{"formula": "Fe3Li3Se4", "sg": "Cm", "case": "-4.5% biaxial strain in the (001) plane", "xc": "PBEsol", "calculated Eg [eV]": 0.00}
{"formula": "niobium oxide Nb2O5", "sg": "P2_1/m", "case": "-1.2% uniaxial strain along [100]", "xc": "HSE06@PBE", "calculated Eg [eV]": 4.55, "experiment": "unstrained Nb2O5 (amorphous): band gap 3.4 eV"}
{"formula": "Zn3Cd2S4Se", "sg": "R3m", "case": "at 1.5 GPa", "xc": "PBEsol", "calculated Eg [eV]": 1.24}
{"formula": "Mo3ReS8", "sg": "Pmm2", "case": "-1.6% biaxial strain in the (010) plane", "xc": "LDA", "calculated Eg [eV]": 0.00}
{"formula": "ZnB2CSi", "sg": "Pmn21", "case": "at 1.5 GPa", "xc": "PBE", "calculated Eg [eV]": 0.00}
{"formula": "yttrium fluoride YF3", "sg": "Pm-3m", "xc": "HSE06", "calculated Eg [eV]": 9.21}
{"formula": "SnGeSe2", "sg": "R-3m", "case": "+1% biaxial strain in the (0001) plane", "xc": "PBE", "calculated Eg [eV]": 0.00}
{"formula": "Sn3SSe2", "sg": "P-3m1", "xc": "PBEsol", "calculated Eg [eV]": 0.00}
{"formula": "GaCuAsCl", "sg": "Cc", "xc": "LDA", "calculated Eg [eV]": 0.31}
{"formula": "titanium platinum aluminum phosphide Ti2Pt2AlP", "sg": "R3m", "xc": "PBE", "calculated Eg [eV]": 0.66}
{"formula": "chalcopyrite MgSiN2", "xc": "LAK", "calculated Eg [eV]": 4.46, "experiment": "MgSiN2 (Pna21): band gap 5.6 eV (X-ray emission and absorption)"}
{"formula": "ordered CdS0.75Se0.25", "sg": "Pm", "xc": "r2SCAN", "calculated Eg [eV]": 1.43}
{"formula": "Na2Sr2CS", "sg": "P-6", "case": "+3% uniaxial strain along [0001]", "xc": "HSE03", "calculated Eg [eV]": 0.47}
{"formula": "KGe2Br5", "sg": "I4/mcm", "xc": "r2SCAN", "calculated Eg [eV]": 2.31}
{"formula": "MgAl", "sg": "Fd-3m", "xc": "PBE+D4", "calculated Eg [eV]": 0.00, "experiment": "MgAl (phase not stated): band gap 0 eV (metallic, no gap)"}
{"formula": "CsSrBr3", "sg": "Pnma", "xc": "PBE0@PBE", "calculated Eg [eV]": 6.39}
{"formula": "ordered PbSe0.5Te0.5", "sg": "P4/mmm", "case": "at 1.5 GPa", "xc": "r2SCAN", "calculated Eg [eV]": 0.32, "experiment": "PbSe0.5Te0.5 (alloy, Fm-3m) at ambient pressure: band gap 0.3 eV (300 K, optical gap)"}
{"formula": "zirconium tin platinum selenide ZrSn2PtSe8", "sg": "C2/m", "xc": "HSEsol", "calculated Eg [eV]": 0.67}
{"formula": "indium gallium aluminum arsenide InGaAl8As10", "sg": "Cm", "case": "+1% biaxial strain in the (100) plane", "xc": "PBE", "calculated Eg [eV]": 1.10}
{"formula": "ordered Sn0.5Ge0.5O2", "sg": "Cmmm", "case": "+2.25% shear strain between [010] and [001]", "xc": "GW (G0W0@PBE)", "calculated Eg [eV]": 2.09}
{"formula": "GaAuNI", "sg": "R3m", "xc": "r2SCAN+rVV10", "calculated Eg [eV]": 0.00}
{"formula": "SnSi5Ge6", "sg": "Pm", "case": "+1.6% uniaxial strain along [100]", "xc": "r2SCAN", "calculated Eg [eV]": 0.44}
{"formula": "GeSi2O6", "sg": "C222", "xc": "SCAN", "calculated Eg [eV]": 5.21}
{"formula": "Sn2OF5", "sg": "C2/m", "xc": "LAK", "calculated Eg [eV]": 2.28}
{"formula": "WSeS", "sg": "P-6m2", "xc": "GFN1-xTB (tight binding)", "calculated Eg [eV]": 0.96, "experiment": "WSeS (P3m1): optical gap 1.89 eV (film, 1 layer, 4 K, reflectance contrast and photoluminescence)"}
{"formula": "tantalum molybdenum nitride TaMoN2", "sg": "P-6m2", "case": "at 2 GPa", "xc": "PBE", "calculated Eg [eV]": 0.00}
{"formula": "intermetallic NbWMo3", "sg": "Fmm2", "case": "+2% biaxial strain in the (001) plane, other dimensions held", "xc": "revPBE", "calculated Eg [eV]": 0.00}
{"formula": "manganese selenide MnSe2", "sg": "Pa-3", "case": "spins ferromagnetic", "xc": "LDA", "calculated Eg [eV]": 0.00}
{"formula": "magnesium titanium oxide MgTiO3", "sg": "Imma", "xc": "PBEsol+U", "calculated Eg [eV]": 2.53, "experiment": "MgTiO3 (geikielite, R-3): band gap 3.7 eV"}
{"formula": "lithium gold chloride Li5AuCl6", "sg": "C2/m", "xc": "HSE06@PBE", "calculated Eg [eV]": 4.36}
{"formula": "GaBNP", "sg": "P-6m2", "xc": "PBE+D3(BJ)", "calculated Eg [eV]": 0.84}
{"formula": "HgZnS2", "sg": "P3m1", "xc": "LDA", "calculated Eg [eV]": 0.36}